Crystal & Symmetry & System & Theory & Result & experimental value \\
\hline
SnSeO5 & C2/c & under 6 GPa pressure & HSE06 & strong-absorption edge at α = 10 × 10⁴ cm⁻¹ 5.412 eV; R at 589 nm 8.620 %; refractive index at a wavelength of 589 nm 1.831; absorption index k at 589 nm 0.000; refractive index at a wavelength of 193 nm 2.012; absorption index k at 193 nm 0.416 & - \\
Ba3V2O8 & R-3m & -1% uniaxial strain along [1-100] & HSE06 & strong-absorption edge at α = 10 × 10⁴ cm⁻¹ 5.526 eV; R at 589 nm 11.02 %; refractive index at a wavelength of 589 nm 1.994; absorption index k at 589 nm 0.000; refractive index at a wavelength of 193 nm 2.103; absorption index k at 193 nm 0.506 & - \\
CdSnZn2O4 & P2/m & - & HSE06 & strong-absorption edge at α = 10 × 10⁴ cm⁻¹ 2.102 eV; R at 589 nm 27.65 %; refractive index at a wavelength of 589 nm 3.139; absorption index k at 589 nm 0.472; refractive index at a wavelength of 193 nm 1.772; absorption index k at 193 nm 1.190 & - \\
K2Ag2TiSe4 & C222 & - & rSCAN & strong-absorption edge at α = 10 × 10⁴ cm⁻¹ 2.318 eV; R at 589 nm 25.19 %; refractive index at a wavelength of 589 nm 3.002; absorption index k at 589 nm 0.189; refractive index at a wavelength of 193 nm 2.016; absorption index k at 193 nm 1.083 & - \\
B6NP5 & Pmm2 & +3% isotropic strain within the (001) plane & HSE06 & strong-absorption edge at α = 10 × 10⁴ cm⁻¹ 4.379 eV; R at 589 nm 23.54 %; refractive index at a wavelength of 589 nm 2.885; absorption index k at 589 nm 0.015; refractive index at a wavelength of 193 nm 4.243; absorption index k at 193 nm 1.590 & - \\
carbon monoxide (CO) & Pnma & under 0.5 GPa pressure & SCAN0 & strong-absorption edge at α = 10 × 10⁴ cm⁻¹ 8.725 eV; absorption index k at 589 nm 0.000 & - \\
MgB2GeO6 & R-3 & - & HSE06 & strong-absorption edge at α = 10 × 10⁴ cm⁻¹ 7.964 eV; R at 589 nm 6.713 %; refractive index at a wavelength of 589 nm 1.699; absorption index k at 589 nm 0.000; refractive index at a wavelength of 193 nm 1.890; absorption index k at 193 nm 0.000 & - \\
AgBGeS4 & I-4 & - & DD-RSH-CAM & strong-absorption edge at α = 10 × 10⁴ cm⁻¹ 3.759 eV; R at 589 nm 19.12 %; refractive index at a wavelength of 589 nm 2.554; absorption index k at 589 nm 0.000; refractive index at a wavelength of 193 nm 2.871; absorption index k at 193 nm 1.379 & - \\
Cd2SeS & Pmc2_1 & - & GW (G0W0@PBEsol) & strong-absorption edge at α = 10 × 10⁴ cm⁻¹ 3.107 eV; R at 589 nm 19.87 %; refractive index at a wavelength of 589 nm 2.586; absorption index k at 589 nm 0.223; refractive index at a wavelength of 193 nm 2.363; absorption index k at 193 nm 1.134 & Cd2SeS (alloy, P63mc): refractive index = 2.35 (film, transmission) \\
rubidium hexafluorotantalate (RbTaF6) & R-3m & - & HSE06 & strong-absorption edge at α = 10 × 10⁴ cm⁻¹ 8.800 eV; R at 589 nm 2.976 %; refractive index at a wavelength of 589 nm 1.417; absorption index k at 589 nm 0.000; refractive index at a wavelength of 193 nm 1.528; absorption index k at 193 nm 0.000 & - \\
SrCu2SiS4 & I-42m & - & GW (G0W0@HSE06) & strong-absorption edge at α = 10 × 10⁴ cm⁻¹ 3.743 eV; R at 589 nm 18.65 %; refractive index at a wavelength of 589 nm 2.521; absorption index k at 589 nm 0.000; refractive index at a wavelength of 193 nm 2.611; absorption index k at 193 nm 0.981 & - \\
Li3LaAs2 & P-3m1 & - & M06-SX & strong-absorption edge at α = 10 × 10⁴ cm⁻¹ 1.732 eV; R at 589 nm 35.05 %; refractive index at a wavelength of 589 nm 3.676; absorption index k at 589 nm 0.881; refractive index at a wavelength of 193 nm 1.753; absorption index k at 193 nm 2.339 & - \\